## triclinic Zr2Br5Cl3 (P1), -2.4% equibiaxial strain in (010)
GLLB-SC results
calculated smallest direct gap: 4.666 eV

## CsKH2 (R-3m)
PBE+SOC results
remark: doubtful: it includes the strain energy of another functional's geometry
formation energy: -0.30 eV per atom

## orthorhombic TeMoO6 (Cmmm)
r2SCAN results
calculated smallest direct gap: 1.443 eV

## tetragonal K3Ta2NbO9 (P4/mmm)
PBE results
remark: doubtful
hole mass (harmonic mean over directions): 1.488 m_e

## zinc-blende ZnS (F-43m), +0.5% biaxial strain in the (111) plane
r2SCAN results
energy relative to the unstrained cell: 0.411 meV/atom
mean in-plane stress, positive in tension: 0.782 GPa

## Al3PAs2 (P3m1)
PBE0 results
calculated band gap: 2.80 eV

## monoclinic Pd2HgMgO4 (C2/m)
LDA results
mean distance from the Mg site to its 6 nearest neighbours: 2.034 Å

## anti-Ruddlesden–Popper Ba4As2O (I4/mmm)
PBE results
remark: doubtful: it includes the strain energy of another functional's geometry
formation energy: -1.50 eV per atom

## orthorhombic TiTaSiGe (Pmmm), +0.75% equibiaxial strain in (001)
PBEsol results
lattice constant a: 3.600 Å
lattice constant b: 4.625 Å
lattice constant c: 7.466 Å
density: 8.804 g/cm³
mean distance to the nearest neighbour: 2.578 Å
shortest distance from Ta to its first shell of neighbours: 2.621 Å

## orthorhombic Zn3S2Se (Imm2), -3% equibiaxial strain in (010)
PBEsol results
volume: 19.5 Å³ per atom

## monoclinic CdMnS2 (C2/m)
PBE results
formation energy: -0.48 eV per atom

## GeSi5N8 (Pm)
r2SCAN results
hole mass (harmonic mean over directions): 1.073 m_e

## Ta3NbO10 (Pm)
vdW-DF-C09 results
hole mass (harmonic mean over directions): 1.919 m_e

## TaS2 (tantalum(IV) sulfide), sheet
PBEsol+SOC results
density of states within about 0.2 eV of the Fermi level: 0.697 states/eV per atom

## GeSc2Te4 (I-4m2)
r2SCAN results
remark: doubtful: it includes the strain energy of another functional's geometry
formation energy: -0.93 eV per atom

## cubic La2FeAlO6 (Fm-3m)
PBE results
remark: not the ground state
volume: 11.1 Å³ per atom

## ErHf (P-6m2)
revPBE results
density of states within about 0.2 eV of the Fermi level: 7.468 states/eV per atom
mean Fermi velocity: 0.576 10⁵ m/s
spin polarisation near the Fermi level: -83.51 %
largest spin moment on one atom: 2.439 μB

## Ti3Ag (Pm-3m), -1% biaxial strain in the (001) plane
r2SCAN results
net magnetic moment: 0.00 μB per atom

## NbMoN2 (P63/mmc), +1.5% biaxial strain in the (0001) plane
PET-OMAD-S (machine-learned potential) results
energy relative to the unstrained cell: 8.759 meV/atom
mean in-plane stress, positive in tension: 9.017 GPa

## MgLaScO4 (I4mm), on the lattice of MgLaLuO4
SCAN results
mean electron effective mass: 0.65 electron masses

## orthorhombic Sr2ScNbO6 (Amm2), +1.5% equibiaxial strain in (010)
PBEsol results
energy relative to the unstrained cell: 4.584 meV/atom
mean in-plane stress, positive in tension: 3.841 GPa

## hexagonal trilithium phosphide (P63/mmc)
PBEsol results
elastic constant C33: 105.4 GPa
elastic constant C44: 24.93 GPa

## wurtzite gallium(III) phosphide
SevenNet-0+D3(BJ) (machine-learned potential) results
volume: 20.1 Å³ per atom
experiment: GaP (F-43m): volume = 20.24 Å³/atom (diffraction)

## tetragonal SrTiO3 (strontium titanium oxide) (P4mm), fixed BaTiO3 cell
SCAN results
calculated smallest direct gap: 2.942 eV
experiment: unstrained SrTiO3 (cubic perovskite, Pm-3m): smallest direct gap = 3.75 eV (Γ-Γ)

## delafossite copper(I) aluminate (R-3m)
SCAN results
calculated smallest direct gap: 2.837 eV

## trigonal InAlN2 (P3m1), +0.75% [1-100] uniaxial strain
PBEsol results
mean electron effective mass: 0.14 electron masses

## hexagonal KMo3Te3 (P63/m)
CHGNet 0.3.0 (machine-learned potential) results
remark: doubtful: it relaxed to a cell whose proportions differ from the given one's by over 8%
volume: 29.0 Å³ per atom

## tetragonal Ti2Pt2GeSi (P-4m2)
r2SCAN results
elastic constant C13: 140.9 GPa
elastic constant C33: 238.0 GPa
elastic constant C44: 94.27 GPa
Poisson's ratio (Hill average): 0.317
longitudinal speed of sound in a polycrystal: 5.343 km/s
transverse speed of sound in a polycrystal: 2.767 km/s

## HfSe2, sheet
HSEsol results
calculated smallest direct gap: 2.235 eV

## cassiterite (stannic oxide), +3% equibiaxial strain in (001), other strain components zero
rigid-ion Morse (force field) results
remark: without LO-TO splitting
highest zone-center phonon frequency: 775 cm⁻¹
experiment: unstrained SnO2 (rutile, P42/mnm): highest zone-centre phonon = 782 cm⁻¹ (single crystal, B2g, Raman active)

## fluorite CdF2 (Fm-3m)
RPBE results
formation energy: -2.07 eV per atom
experiment: formation enthalpy = -689.7 kJ/mol (fluorite (C1), 298 K)

## orthorhombic Co2Pt3PdSi3 (Amm2)
r2SCAN results
net magnetic moment: 0.27 μB per atom